DFT results

Crystal & Symmetry & Case & Theory & Remark & top zone-centre optical mode [cm⁻¹] & expt. \\
\hline
orthorhombic In2ScN3 & Cmc21 & - & DFT-r2SCAN & without LO-TO splitting & 631 & - \\
hexagonal diamond Si & - & +1.5% biaxial strain in the (0001) plane & DFT (LDA) & without LO-TO splitting & 500 & unstrained Si (4-layer polytype, P63/mmc): highest zone-centre phonon 516 cm⁻¹ (powder, Raman at room temperature) \\
rhombohedral AgK2Cs3Sb2 & R-3m & -1.5% biaxial strain in the (0001) plane & PET-OMAD-S (machine-learned potential) & without LO-TO splitting & 175 & - \\
cubic BiScRa2O6 & Fm-3m & - & DFT-PBEsol & without LO-TO splitting & 668 & - \\
monoclinic Rb5HBr3F & Cm & - & DFT-HSE06 & without LO-TO splitting & 523 & - \\
ZrIrPtZn & I-4m2 & - & PET-OMat-S (machine-learned potential) & without LO-TO splitting & 218 & - \\
tetragonal AlRu2YSi & I4mm & - & MACE-MPA-0 (machine-learned potential) & without LO-TO splitting & 357 & - \\
Cu3AsSe4 & P-43m & at 0.5 GPa & PET-OMat-S (machine-learned potential) & without LO-TO splitting & 204 & - \\
tetragonal Ti2ZrYP2 & I4mm & - & DFT-PBEsol & without LO-TO splitting & 347 & - \\
orthorhombic AlNaH4 & Cmcm & - & DFT-PBEsol & without LO-TO splitting & 1804 & AlNaH4 (I41/a): highest zone-centre phonon 1762 cm⁻¹ (Raman) \\
tetragonal ZrCl4 & I-42m & - & r²SCAN+D3(BJ) & without LO-TO splitting & 406 & - \\
triclinic NSe2O & P-1 & at 2 GPa & PET-OMat-S+D3(BJ) (machine-learned potential) & without LO-TO splitting & 767 & - \\